Computed values

crystal; space group; theory; result; experiment
BaY2O4; Cmcm; DFT (PBEsol); "wavenumber of the lowest-lying optical phonon at the Brillouin zone centre (negative if imaginary) 57.50 cm^-1; ⟨ε∞⟩ 4.373; average lattice thermal conductivity at 300 K 6.648 W m-1 K-1; average κL at 300 K (isotopically pure) 6.666 W m-1 K-1; long-wavelength index of refraction (isotropic average) 2.091"; BaY2O4 (Pnma): thermal conductivity = 3.9 W/(m K) (polycrystal, 88% dense, 298 K, laser flash with Neumann-Kopp heat capacity)
ZnIn3AsTe4; P1; HISS; wavenumber of the lowest-lying optical phonon at the Brillouin zone centre (negative if imaginary) 58.20 cm^-1; -
RbKHgTe; F-43m; PET-OMat-S (machine-learned potential); wavenumber of the lowest-lying optical phonon at the Brillouin zone centre (negative if imaginary) 33.47 cm^-1; -
CaLaBiTe; R3m; PET-OMAD-S (machine-learned potential); wavenumber of the lowest-lying optical phonon at the Brillouin zone centre (negative if imaginary) 80.57 cm^-1; -